Calculated properties

With PET-MAD-S 1.6 (machine-learned potential), we obtain for Y2Ir6B (space group Fm-3m) (+1% (001) biaxial strain) a volume of 15.7 Å³/atom.
In experiments on Ti (P63/mmc), the volume is 17.64 Å³/atom (diffraction). Calculations on fcc titanium with rMS-RPBEl yield a volume of 17.6 Å³/atom.